Calculated properties

AlB2-type ScB2 (P6/mmm, no. 191)
functional: PBE+SOC
near-Fermi-level density of states (DOS, window half-width ≈ 0.2 eV): 0.313 states/eV per atom
average Fermi velocity: 5.985 10⁵ m/s

rutile RhO2, (110) plane strained biaxially by -1.5%
functional: PBEsol
a: 4.452 Å
lattice parameter c: 3.032 Å
D_calc: 7.456 g/cm³
nearest-neighbor distance averaged over all atoms: 1.924 Å
shortest bond length from Rh to its first coordination sphere: 1.905 Å
maximum distance from Rh to its first-shell neighbors: 1.957 Å
experimental value: unstrained RhO2 (P42/mnm): density 7.2 g/cm³; unstrained RhO2 (rutile, P42/mnm): a = 4.489, c = 3.09 Å

antifluorite Li2Se (Fm-3m, no. 225)
functional: PBEsol
D_calc: 2.933 g/cm³
nearest-neighbor distance averaged over all atoms: 2.575 Å
a: 5.947 Å
avg. NN distance at the Se site (8 neighbors): 2.575 Å
experimental value: density 2.91 g/cm³, a = 6.017 Å (295 K)

tetragonal PbZnS2 (P-4m2, no. 115), in the unit cell of CdZnS2
functional: r2SCAN
nearest-neighbor distance averaged over all atoms: 2.350 Å
avg. NN distance at the Pb site (4 neighbors): 2.676 Å

trigonal CaCd2Sb2 (P-3m1, no. 164)
functional: PET-OMAD-S (machine-learned potential)
ΔHf: -0.5 eV atom⁻¹

rhombohedral Ni3Sn2Te2 (R-3m, no. 166)
functional: PBEsol
ΔHf: -0.1 eV atom⁻¹

fluorite-type CoSi2
functional: PBEsol
a: 5.312 Å
D_calc: 5.101 g/cm³
nearest-neighbor distance averaged over all atoms: 2.300 Å
mean Co–neighbor distance (8 nearest neighbors): 2.300 Å
experimental value: a = 5.367 Å (CaF2 type (C1), X-ray diffraction), density 4.95 g/cm³ (cubic)

cubic BN (F-43m, no. 216), under an applied pressure of 6 GPa
functional: PBEsol on HSE06 bands + spin-orbit coupling
directionally averaged electron mobility at 300 K: 1295 cm²/(V s)
μp at 300 K (isotropic average): 382.6 cm²/(V s)
experimental value: BN (cubic, F-43m) at ambient pressure: electron mobility 200 cm²/(V s) (300 K), hole mobility 500 cm²/(V s) (300 K)

hcp Hf (P63/mmc, no. 194), under an applied pressure of 3 GPa
functional: PBE
near-Fermi-level density of states (DOS, window half-width ≈ 0.2 eV): 0.775 states/eV per atom
average Fermi velocity: 3.705 10⁵ m/s

AuCu I
functional: PBEsol
near-Fermi-level density of states (DOS, window half-width ≈ 0.2 eV): 0.300 states/eV per atom
Hill-averaged shear modulus GH: 33.03 GPa
E_Hill: 93.11 GPa
c11: 194.9 GPa
c12: 155.4 GPa
c13: 166.6 GPa
experimental value: AuCu (fcc, Fm-3m): Young's modulus 102.97 GPa (polycrystal)

wurtzite ZnS, (0001) plane strained biaxially by +0.75%
functional: PBEsol
strain component in the direction normal to (0001): -0.485 %

wurtzite CuI (P63mc)
functional: r2SCAN0
calculated bandgap energy: 3.8 eV
experimental value: CuI (F-43m): band gap 2.95 eV

tetragonal CaNi2Si2 (I4/mmm, no. 139)
functional: PET-OMAD-S (machine-learned potential)
remark: without LO-TO splitting
top zone-centre optical mode: 357 cm^-1

AlWCN (P3m1)
functional: PET-OMAD-S (machine-learned potential)
c44: 24.99 GPa
VRH Poisson's ratio: 0.390
vL (polycrystal): 5.835 km/s
shear sound speed (polycrystalline): 2.477 km/s
Debye temperature derived from elastic moduli: 367.1 K

zincblende BP (F-43m, no. 216), ε = +1.5% along [111], all other strain components zero
functional: r2SCAN
strain energy Es: 3.352 meV/atom
stress along the uniaxial loading direction (positive for tension): 6.245 GPa

CsCl-type YCu
functional: PBEsol
Debye temperature derived from elastic moduli: 300.1 K
experimental value: YCu (Pnma): Debye temperature 260 K (calorimetric, calorimetry 2-80 K)